Calculated properties

GaIrFe2 (space group P4/mmm, no. 123) | r2SCAN | gain of a spin spiral over the lowest collinear order: 0.0 meV per magnetic atom | twist of the spin spiral: 0 ° per nm | angle from collinear of the spiral's nearest spins that turn: 0.00 ° | share of a twist's cost that competing couplings take away: 30 %
GaAgSiO5 (space group Pmma, no. 51) | r2SCAN | volume: 12.9 Å³ per atom
AlCo2LaO5 (space group P63/mmc, no. 194) | r2SCAN+U | largest atomic moment: 2.51 μB | magnetisation: 0.00 T
PdCa2Te (space group Cmcm, no. 63) | r2SCAN | density: 4.62 g/cm³ | energy above competing phases: 105 meV/atom | cohesive energy: 3.83 eV/atom | states at Fermi level: 0.27 per eV per atom
Ga5Ti3Ba (space group Pmma, no. 51) | r2SCAN | density: 5.84 g/cm³ | energy above competing phases: 61 meV/atom | cohesive energy: 3.85 eV/atom | states at Fermi level: 0.60 per eV per atom
vacancy-ordered double perovskite PtCs2I6 | r2SCAN+rVV10 | shear modulus: 8 GPa | Young's modulus: 20 GPa
GeMo2O7 (space group P2/c, no. 13) | r2SCAN+rVV10 | calculated band gap: 1.12 eV
CdI2-type SiS2 (space group P-3m1, no. 164) | vdW-DF-cx | volume: 18.1 Å³ per atom [lab value: SiS2 (I-42d): volume = 21.34 Å³/atom (diffraction)]
La3BaAs3S (space group P4/mmm, no. 123) | r2SCAN | volume: 30.6 Å³ per atom
CuSeS3 (space group P212121, no. 19) | r2SCAN+rVV10 | net moment: 0.00 μB per atom
WRuO4 (space group P-421m, no. 113) | r2SCAN+rVV10 | net moment: 0.00 μB per atom
MoTa2N (space group P21/m, no. 11) | r2SCAN | volume: 14.0 Å³ per atom
CsCl-type BeCo | r2SCAN | bulk modulus: 208 GPa
B8O3S6 (space group C2, no. 5), spin polarization neglected | r2SCAN+rVV10 | volume: 14.1 Å³ per atom
Co3TaB2 (space group R-3m, no. 166) | r2SCAN | volume: 9.5 Å³ per atom
Ag3As2 (space group P4/mmm, no. 123) | r2SCAN+rVV10 | net moment: 0.00 μB per atom